{"formula": "LaNiInRuO6", "sg": "C2, no. 5", "xc": "r²SCAN+U", "cell volume per atom [Å³/atom]": 14}
{"formula": "Ba3CaO4 (barium calcium oxide)", "sg": "Amm2, no. 38", "xc": "DFT (r2SCAN)", "cell volume per atom [Å³/atom]": 20}
{"formula": "triiron aluminide", "sg": "Pm-3m, no. 221", "xc": "DFT (r2SCAN)", "cell volume per atom [Å³/atom]": 12}
{"formula": "CuMgO2 (copper magnesium oxide)", "sg": "I41/amd, no. 141", "xc": "r²SCAN+U", "cell volume per atom [Å³/atom]": 10}
{"formula": "Bi2NiO5 (bismuth nickel oxide)", "sg": "P21/c, no. 14", "xc": "r²SCAN+U+rVV10", "cell volume per atom [Å³/atom]": 14}
{"formula": "CaIr2O5 (calcium iridium oxide)", "sg": "P4/mmm, no. 123", "xc": "DFT (r2SCAN)", "cell volume per atom [Å³/atom]": 12}
{"formula": "BaCaPd2O5", "sg": "P-1", "xc": "DFT (r2SCAN)", "cell volume per atom [Å³/atom]": 16}
{"formula": "cesium tin iodide", "sg": "Pnma, no. 62", "observed": "volume = 43.59 Å³/atom (300 K, diffraction)", "xc": "DFT (r2SCAN)", "cell volume per atom [Å³/atom]": 47}
{"formula": "CsFeO2", "sg": "C2/c", "xc": "r²SCAN+U", "cell volume per atom [Å³/atom]": 21}
{"formula": "In2WN2 (indium tungsten nitride)", "sg": "P63/mmc, no. 194", "xc": "DFT (r2SCAN)", "cell volume per atom [Å³/atom]": 15}
{"formula": "Ge2Si", "sg": "C2, no. 5", "xc": "DFT (r2SCAN)", "cell volume per atom [Å³/atom]": 22}
{"formula": "GaSnSe2 (gallium tin selenide)", "sg": "P3m1, no. 156", "xc": "rev-vdW-DF2", "cell volume per atom [Å³/atom]": 27}
{"formula": "Mo2Te3 (molybdenum telluride)", "sg": "C2/c, no. 15", "xc": "r²SCAN+rVV10", "cell volume per atom [Å³/atom]": 28}
{"formula": "Au2Sn2O3", "sg": "P-1", "xc": "r²SCAN+rVV10", "cell volume per atom [Å³/atom]": 15}
{"formula": "B34O9S28", "sg": "R3", "xc": "r²SCAN+rVV10", "cell volume per atom [Å³/atom]": 13}
{"formula": "Nb2HgZn2Al2Si2", "sg": "P-1, no. 2", "xc": "DFT (r2SCAN)", "cell volume per atom [Å³/atom]": 17}